Calculated properties

[GGA-PBEsol] ZnCuS2 (space group P3m1) (remark: without LO-TO splitting): highest zone-center phonon frequency = 329 cm-1
[MACE-MPA-0 (machine-learned potential)] Al3NiPtIr (space group P4mm) (remark: without LO-TO splitting): highest zone-center phonon frequency = 366 cm-1
[GGA-PBE] CuBiBr4 (space group Cmmm) (remark: without LO-TO splitting): highest zone-center phonon frequency = 170 cm-1
[GGA-PBEsol] Be4CdS3Se2 (space group R3m) (remark: without LO-TO splitting): highest zone-center phonon frequency = 638 cm-1
[GGA-PBEsol] AlGaIn2O6 (space group P-6m2), (0001) in-plane biaxial strain of +3.6% (remark: without LO-TO splitting): highest zone-center phonon frequency = 745 cm-1
[GGA-PBE] CdCaSbI (space group Pmm2), external pressure of 1 GPa (remark: without LO-TO splitting): highest zone-center phonon frequency = 210 cm-1
[SevenNet-l3i5 (machine-learned potential)] MoTaVC3 (space group P3m1) (remark: without LO-TO splitting): highest zone-center phonon frequency = 625 cm-1
[PET-OMat-S (machine-learned potential)] AuCuIn4 (space group I422) (remark: without LO-TO splitting): highest zone-center phonon frequency = 155 cm-1
[PET-OMat-S (machine-learned potential)] B2 AlCo, (001) in-plane biaxial strain of +1% (remark: without LO-TO splitting): highest zone-center phonon frequency = 320 cm-1
[LDA] GeSe, sheet (remark: without LO-TO splitting): highest zone-center phonon frequency = 237 cm-1
[GGA-PBEsol] ScNO4 (space group I41/amd) (remark: without LO-TO splitting): highest zone-center phonon frequency = 905 cm-1
[PBEsol+D3(BJ)] CdHgSe2 (space group P3m1), external pressure of 2 GPa (remark: without LO-TO splitting): highest zone-center phonon frequency = 203 cm-1
[GGA-PBEsol] wurtzite AlN (space group P63mc), (10-10) in-plane biaxial strain of -1.6% (remark: without LO-TO splitting): highest zone-center phonon frequency = 734 cm-1; vs observed: AlN (F-43m): highest zone-centre phonon 646 cm⁻¹ (film, infrared spectroscopic ellipsometry)
[r²SCAN] Mg2PCl (space group P-6m2) (remark: without LO-TO splitting): highest zone-center phonon frequency = 345 cm-1
[GGA-PBE] BN (space group F-43m), (001) in-plane biaxial strain of +1% (remark: without LO-TO splitting): highest zone-center phonon frequency = 1013 cm-1; vs observed: unstrained BN (zinc blende (cubic), F-43m): highest zone-centre phonon 1056 cm⁻¹ (Raman scattering)
[GGA-PBE] Rb2Cs2Cl3Br (space group P4mm), (100) in-plane biaxial strain of +1.6% (remark: without LO-TO splitting): highest zone-center phonon frequency = 125 cm-1
[SevenNet-l3i5 (machine-learned potential)] Ga2AlAsSb2 (space group P3m1), +1.5% biaxial strain in the (0001) plane (remark: without LO-TO splitting): highest zone-center phonon frequency = 308 cm-1
[GGA-PBE] AlBiYScO6 (space group R3) (remark: without LO-TO splitting): highest zone-center phonon frequency = 629 cm-1
[MACE-MPA-0 (machine-learned potential)] NbYO4 (space group Cmmm), external pressure of 3 GPa (remark: without LO-TO splitting): highest zone-center phonon frequency = 759 cm-1; vs observed: NbYO4 (M fergusonite (monoclinic), C2/c) at ambient pressure: highest zone-centre phonon 815 cm⁻¹ (powder, Raman-active modes only, Raman spectroscopy)
[GGA-PBE] AlTiSc2O6 (space group P4/mmm) (remark: without LO-TO splitting): highest zone-center phonon frequency = 788 cm-1
[GFN1-xTB (tight binding)] SiSn (space group R-3m), (11-20) in-plane biaxial strain of +1% (remark: without LO-TO splitting): highest zone-center phonon frequency = 469 cm-1
[PET-OMat-S+D3(BJ) (machine-learned potential)] wurtzite CdTe, external pressure of 1 GPa (remark: without LO-TO splitting): highest zone-center phonon frequency = 154 cm-1; vs observed: CdTe (F-43m) at ambient pressure: highest zone-centre phonon 141 cm⁻¹ (Raman scattering)
[GGA-PBE] CdSiAs2 (space group I-42d), with the lattice vectors of ZnSiAs2 (remark: without LO-TO splitting): highest zone-center phonon frequency = 419 cm-1
[PW91] AlInO3 (space group P63/mmc) (remark: without LO-TO splitting): highest zone-center phonon frequency = 748 cm-1